Cs2TiCl4Br2 (space group Imm2), (110) surface, 6.0 Å film / DFT (PBE) / EA 4.39 eV
zinc-blende cadmium sulfide, (110) surface, 10.3 Å thick film / SCAN / EA 4.31 eV; vs experiment: CdS (P63mc): electron affinity 4.5 eV (approximate value)
beta-Ge3N4 (space group P63/m), (0001) surface, 4.7 Å film / PBE0@PBE / EA 5.34 eV
ordered GeTe<sub>0.5</sub>Se<sub>0.5</sub>, sheet / vdW-DF-cx / EA 3.51 eV
WSSe (space group R3m), sheet, 2 layers / DFT-LDA (remark: doubtful) / EA 3.54 eV
cuprite cuprous oxide, (111) surface, 9.8 Å thick film / DFT (PBEsol) / EA 4.28 eV; vs experiment: Cu2O (Pn-3m): electron affinity 3.1 eV (approximate value)
Ge<sub>3</sub>Si<sub>2</sub>C (space group Cm), (010) surface, 3.6 Å thick film / r2SCAN meta-GGA / EA 4.21 eV
NaCl-type tin selenide, (001) surface, 9.0 Å thick film / BLYP / EA 3.54 eV; vs experiment: SnSe (orthorhombic (GeS-type, Pnma)): electron affinity 4.03 eV ((100) face, photoemission plus optical absorption)
sinoite (disilicon dinitride oxide), (010) surface, 5.5 Å thick film / DFT (PBEsol) / EA 3.21 eV
Tl<sub>4</sub>O<sub>3</sub> (space group P2<sub>1</sub>/m), sheet, 2L / rev-vdW-DF2 / EA 3.75 eV
bismuth selenide (space group Pnma), (100) surface, 5.8 Å thick film / HSE06@PBE / EA 4.25 eV
ordered CdS<sub>0.5</sub>Se<sub>0.5</sub> (space group P3m1), (11-20) surface, 4.2 Å thick film / DFT (PBEsol) / EA 3.77 eV
SnGeSi<sub>4</sub> (space group Imm2), (010) surface, hydrogen-terminated film, 6.0 Å thick / DFT-LDA / EA 3.20 eV
rutile (titanium dioxide), (110) surface, 9.7 Å thick film / DFT-LDA / EA 6.28 eV; vs experiment: TiO2 (rutile, P42/mnm): electron affinity 3.9 eV (approximate)
zincblende magnesium selenide, (110) surface, 4.2 Å thick film / DFT (PBEsol) / EA 3.37 eV
orthorhombic germanium monosulfide, sheet, 3L / r2SCAN meta-GGA / EA 3.52 eV; vs experiment: GeS (Pnma): electron affinity 4.11 eV (photoemission ionisation energy minus band gap)